| Formula | Space group | System | expt. | Method | Result |
|---|---|---|---|---|---|
| orthorhombic Cu2I3Rb | Cmcm | - | - | r2SCAN+rVV10 | energy of formation -0.69 eV/atom |
| cubic NbO | Pm-3m | - | - | r2SCAN, for its lowest face | surface energy 1.67 J/m²; work function 3.13 eV |
| tetragonal In2P4SnZn | I-42m | neutral V_Zn center | - | r2SCAN with the RPA's correction | energy of a vacancy of Zn with the RPA's correction 3.52 eV |
| cubic Ga3Ni3Zn | Ia-3d | - | - | r²SCAN | surface energy of the lowest termination of the easiest face 1.39 J/m²; work function of the lowest termination of the easiest face 4.78 eV |
| monoclinic P2Zn | C2/c | - | P2Zn (P43212): bulk modulus = 62.91 GPa (listed as experimental) | r2SCAN+rVV10 | bulk modulus 85 GPa |
| tetragonal Ag3Hg2In3Te8 | P-4 | F_i center | - | the study of a defect (r2SCAN+rVV10, against HSE06's band edges) | defect's formation energy in mid-gap, under the growth that favours it 0.68 eV; interstitial's formation energy in mid-gap, from its element -2.70 eV |
| monoclinic S2Sb | C2/m | - | - | optB86b-vdW | net moment 0.00 μB/atom |
| α-Ga4GeO8 | C2/m | - | - | an optimally tuned hybrid (PBE-based, with a spin-orbit correction) | theoretical excess of the least direct gap over the band gap, by the optimally tuned hybrid 0.02 eV |
| Nb5Si3 | P63/mcm | - | - | r²SCAN | elongation of the equilibrium shape 1; flatness of the equilibrium shape 1.26; share of the equilibrium shape on its main form of face 29 %; mean surface energy of the equilibrium shape 2.22 J/m²; formation energy of a 5 nm particle -0.352 eV per atom; sphericity of the equilibrium shape 0.97 |
| InMo7(P2O7)8 | P-1 | - | - | r2SCAN+U | volume 13.1 Å³/atom |
| VS2I2 | P-1 | - | - | r²SCAN | largest atomic moment 1.11 μB; magnetisation 0.00 T; lead of parallel spins over the best other order -78 meV per magnetic atom |
| CaMo2O4 | Fd-3m | (100) surface | - | r2SCAN+U | adsorption energy of H on an anion 0.44 eV |
| monoclinic C2Ti2V | C2/m | - | - | r²SCAN | largest atomic moment 0.58 μB; magnetisation 0.00 T; size of the spin polarisation at Fermi level 0.00 %; lead of parallel spins over the best other order -23 meV per magnetic atom |
| orthorhombic Gd3O6Sc | Cmc21 | - | - | HSE06 | theoretical least direct gap 5.23 eV |
| hexagonal Cu8Sn4Sr3 | P63mc | - | - | r²SCAN | bulk modulus 68 GPa |
| orthorhombic CeN4Nb2 | Pnma | - | - | r²SCAN | bulk modulus 223 GPa |